Computed values

In4Ga2NSb5 (P3m1)
functional: DFT (PBEsol)
unit-cell parameter a: 4.337 Å
c-axis length: 21.52 Å
mass density: 5.787 g cm⁻³
⟨dNN⟩: 2.566 Å
mean separation ⟨d⟩ between nitrogen and its 4 closest neighbors: 2.385 Å

MgGe₂O₅ (Cmcm)
functional: DFT (PBE)
unit-cell parameter a: 3.662 Å
lattice parameter b: 9.814 Å
c-axis length: 9.834 Å
mass density: 4.691 g cm⁻³
⟨dNN⟩: 1.886 Å
mean separation ⟨d⟩ between magnesium and its 6 closest neighbors: 2.087 Å

MoGeSi (I4mm)
functional: DFT (PBE)
unit-cell parameter a: 3.277 Å
c-axis length: 8.083 Å
mass density: 7.522 g cm⁻³
⟨dNN⟩: 2.638 Å
shortest nearest-neighbor distance: 2.635 Å

lithium hexafluorotitanate (P4₂/mnm)
functional: DFT (PBEsol)
unit-cell parameter a: 4.634 Å
c-axis length: 8.902 Å
mass density: 3.053 g cm⁻³
⟨dNN⟩: 1.901 Å
shortest nearest-neighbor distance: 1.869 Å
observed: a = 4.63, c = 8.935 Å (diffraction)

CrPd₃Co₂O₆ (C2/m)
functional: DFT (PBEsol)
unit-cell parameter a: 4.911 Å
lattice parameter b: 8.506 Å
c-axis length: 6.160 Å
mass density: 7.834 g cm⁻³
⟨dNN⟩: 1.921 Å
β (conventional cell): 105.4 deg

barium carbonate (Pnma)
functional: DFT-LDA
unit-cell parameter a: 6.167 Å
lattice parameter b: 5.273 Å
c-axis length: 8.893 Å
mass density: 4.532 g cm⁻³
⟨dNN⟩: 1.570 Å
shortest nearest-neighbor distance: 1.291 Å
observed: a = 6.436, b = 5.31, c = 8.912 Å (298 K, diffraction, on the paper's own axes), density = 4.3 g/cm³ (synthetic)

zinc-blende aluminum arsenide
functional: DFT (PBE)
unit-cell parameter a: 5.736 Å
mass density: 3.587 g cm⁻³
⟨dNN⟩: 2.484 Å
shortest nearest-neighbor distance: 2.484 Å
observed: a = 5.62 Å (zincblende, 298 K), density = 3.76 g/cm³ (cubic, 300 K)

Al₅GaAs₆ (P31m)
functional: DFT (PBE)
unit-cell parameter a: 7.003 Å
c-axis length: 6.648 Å
mass density: 3.848 g cm⁻³
⟨dNN⟩: 2.478 Å
shortest nearest-neighbor distance: 2.476 Å

GeSiN₂O (Cc)
functional: DFT (PBE)
unit-cell parameter a: 9.211 Å
lattice parameter b: 5.689 Å
c-axis length: 5.030 Å
mass density: 3.647 g cm⁻³
⟨dNN⟩: 1.707 Å
β (conventional cell): 90.71 deg

double perovskite strontium aluminum tantalate
functional: DFT (PBEsol)
unit-cell parameter a: 7.778 Å
observed: a = 7.795 Å (polycrystal)

HfZrTi2N4 (Cmmm), V substituting for Hf, 1 in 4
functional: DFT (PBE)
unit-cell parameter a: 6.250 Å
lattice parameter b: 8.791 Å
c-axis length: 3.118 Å
mean dopant-site bond length (CN = 6): 2.151 Å
volume change per atom: -1.704 %

InGa₃Se₃S (P3m1), Sn_{In}, 1 out of 4
functional: PBE+D3(BJ)
unit-cell parameter a: 3.796 Å
c-axis length: 15.96 Å
mean dopant-site bond length (CN = 4): 2.692 Å
volume change per atom: 0.507 %

Ga₅BP₆ (P3m1), Si_{P} (site 3 of 6), 1 out of 18
functional: r2SCAN meta-GGA
unit-cell parameter a: 3.737 Å
c-axis length: 18.73 Å
mean dopant-site bond length (CN = 4): 2.343 Å
volume change per atom: 0.311 %

In2Ge2O7 (Fd-3m), Mg substituting for In, 1 in 8
functional: DFT (PBE)
unit-cell parameter a: 9.855 Å
mean dopant-site bond length (CN = 2): 2.077 Å
volume change per atom: -0.508 %

Ga₅P₃As₂ (R3m), Pb_{Ga} (site 2 of 5), 1 out of 15
functional: DFT (PBE)
unit-cell parameter a: 4.002 Å
c-axis length: 49.07 Å
mean dopant-site bond length (CN = 4): 2.716 Å
volume change per atom: 3.336 %

cubic strontium fluoride
functional: DFT (PBEsol)
unit-cell parameter a: 5.767 Å
mass density: 4.349 g cm⁻³
⟨dNN⟩: 2.497 Å
mean separation ⟨d⟩ between strontium and its 8 closest neighbors: 2.497 Å
observed: a = 5.8 Å, density = 4.24 g/cm³ (theoretical full density)

Ta3NbS8 (C2/m)
functional: PBE+D3(BJ)
unit-cell parameter a: 23.86 Å
lattice parameter b: 3.329 Å
c-axis length: 5.762 Å

TaWS4 (P-6m2), Br substituting for S (next to 3 Ta), 1 in 16
functional: PBE+D3(BJ)
unit-cell parameter a: 3.231 Å
c-axis length: 12.17 Å
mean dopant-site bond length (CN = 3): 2.656 Å
volume change per atom: 1.418 %

FeI2 (P-3m1)
functional: rev-vdW-DF2
unit-cell parameter a: 3.961 Å
c-axis length: 6.716 Å
observed: a = 4.04, c = 6.74 Å (CdI2 type)

SnGeBi2Te5 (P1)
functional: DFT (PBEsol)
unit-cell parameter a: 7.508 Å
lattice parameter b: 7.568 Å
c-axis length: 11.51 Å
mass density: 7.118 g cm⁻³
⟨dNN⟩: 2.950 Å
mean separation ⟨d⟩ between tin and its 6 closest neighbors: 3.105 Å

NaAgSc₂Te₄ (P4/mmm)
functional: r2SCAN meta-GGA
unit-cell parameter a: 6.001 Å
c-axis length: 5.917 Å

alpha-tin(II) selenide
functional: rev-vdW-DF2
unit-cell parameter a: 11.69 Å
lattice parameter b: 4.198 Å
c-axis length: 4.463 Å
mass density: 5.996 g cm⁻³
⟨dNN⟩: 2.780 Å
mean layer spacing: 5.845 Å
observed: a = 4.19, b = 4.46, c = 11.57 Å (orthorhombic layered, on the paper's own axes), density = 6.179 g/cm³ (273 K)

AuAg3 (R-3m)
functional: DFT (PBEsol)
unit-cell parameter a: 2.873 Å
c-axis length: 28.04 Å
mass density: 12.94 g cm⁻³
⟨dNN⟩: 2.858 Å
shortest nearest-neighbor distance: 2.853 Å

AlGa3P4 (P-43m), Si substituting for Al, 1 in 4
functional: DFT (PBEsol)
unit-cell parameter a: 5.427 Å
mean dopant-site bond length (CN = 4): 2.275 Å
volume change per atom: -1.006 %